TiRuIrAl (#99), at 9 gigapascals; optB88-vdW; lowest optical phonon at the zone centre (negative if imaginary) 143.7 cm⁻¹
La₃CoAl₂O₉ (#123); MACE-MPA-0 (machine-learned potential); lowest optical phonon at the zone centre (negative if imaginary) 55.62 cm⁻¹
Al5Sb4As (I-4); DFT-LDA; hole mass (harmonic mean over directions) 0.187 m_e
PtIrSi₂ (#11); DFT (PBE); density of states within about 0.2 eV of the Fermi level 0.136 states/eV per atom
Ge₂SeTe, freestanding sheet, uniaxial strain of +2% in the sheet plane, transverse to the shortest primitive vector; rev-vdW-DF2; ionization energy 4.48 eV
In₆GaTe₆Se (#160); DFT (PBE); density of states within about 0.4 eV of the Fermi level 0.399 states/eV per atom
In₂SeS (#156); PET-OMAD-S+D3(BJ) (machine-learned potential); volume 25.9 Å³/atom
PbS (#186); rev-vdW-DF2; volume 27.0 Å³/atom; vs experimental value: PbS (Fm-3m): volume = 25.86 Å³/atom (120 K, diffraction)
WPbS2Se2 (P3m1); rev-vdW-DF2; density 7.552 g/cm³; mean distance to the nearest neighbour 2.613 Å; lattice constant a 3.557 Å; lattice constant c 12.30 Å; mean distance from the Pb site to its 6 nearest neighbours 2.744 Å
Al₃InN₄ (#38), Ima2 configuration; r2SCAN meta-GGA; energy relative to the P-43m order 23.92 meV/atom
TiReS₄ (#187), at 2 gigapascals; r2SCAN+rVV10; net moment 0.14 μB/atom
Mn₃Fe₂Ni₅ (#123), (001) biaxial strain, ε = +0.75%; PET-OMat-S (machine-learned potential); volume 12.1 Å³/atom
TaC₂ (#191), at the lattice parameters of TaB₂; SCAN; density of states within about 0.2 eV of the Fermi level 0.449 states/eV per atom; mean Fermi velocity 8.442 10⁵ m/s
TaNbC2 (P-6m2); DFT (PBEsol); density of states within about 0.2 eV of the Fermi level 0.462 states/eV per atom
CuPt-ordered InGaP₂ (#160), +1.5% axial strain in the [0001] direction; DFT (PBEsol); lowest optical phonon at the zone centre (negative if imaginary) 64.73 cm⁻¹
Cr₄TiVC₄ (#12); PET-OMat-S (machine-learned potential) (remark: without LO-TO splitting); top optical phonon 700 cm-1